DFT results

NaBeSb in P63/mmc
functional: r2SCAN
volume: 23.2 Å³ per atom
experiment: volume = 23.10 Å³/atom (diffraction)